| compound | space group | system | theory | remark | V/N [Å^3/atom] | expt. |
|---|---|---|---|---|---|---|
| Rb2Na2SeTe | P4mm | - | LDA | - | 31.6 | - |
| MgCdHg2Se4 | Cm | - | r²SCAN | - | 28.5 | - |
| GeSi3O8 | Cmmm | - | LDA | - | 8.0 | - |
| GaAl5 | P-3m1 | - | PBEsol | - | 16.3 | - |
| Ti4CN | I-4m2 | - | PBEsol | - | 12.7 | - |
| epsilon-InSe | - | +0.5% uniaxial strain along [11-20] | r2SCAN+D3(BJ) | - | 29.6 | - |
| GaAl3P2Sb2 | R3m | - | PBEsol+D3 | - | 24.5 | - |
| SrPd4Ag | F-43m | - | HISS | - | 18.7 | - |
| TaNi5 | F-43m | -2.4% uniaxial strain along [111] | EAM (force field) | - | 11.7 | - |
| Mg2Zn3SSe4 | Cm | - | PBEsol | - | 23.1 | - |
| TaNb3BiN3 | Cm | - | HSE06 | - | 14.8 | - |
| Sc2Ni2Ge | Immm | - | LDA | - | 14.7 | - |
| NbIr2Ga | I4/mmm | - | r²SCAN | - | 15.0 | - |
| VSi2 | Fddd | - | mBEEF | - | 12.4 | VSi2 (P6422): volume = 12.82 Å³/atom (diffraction) |
| MgS2 | R-3m | - | r²SCAN | - | 20.5 | - |
| LiFeBr4 | I-4 | - | r2SCAN+rVV10 | doubtful: it relaxed to a cell whose proportions differ from the given one's by over 8% | 29.4 | - |
| WMo3SSe7 | P3m1 | - | GFN1-xTB (tight binding) | doubtful: it relaxed to a cell whose proportions differ from the given one's by over 8% | 19.4 | - |
| InGaMo2O8 | P-3m1 | - | PET-MAD-S 1.6 (machine-learned potential) | - | 16.8 | - |
| V2MoRh | P4/mmm | - | MACE-MPA-0 (machine-learned potential) | - | 14.2 | - |
| Cs4ZnSb2 | R-3m | - | r²SCAN | - | 53.4 | - |
| Sr4Zn3HgAs4 | P1 | - | r²SCAN | - | 26.1 | - |
| La3YTe4F4 | P2/m | - | PBEsol | - | 26.5 | - |
| cubic antiperovskite Sr3SiO | Pm-3m | - | r2SCAN+D3(BJ) | - | 25.3 | Sr3SiO (Pnma): volume = 25.54 Å³/atom (diffraction) |
| AlGe | P-1 | - | PET-OMat-S (machine-learned potential) | - | 21.6 | - |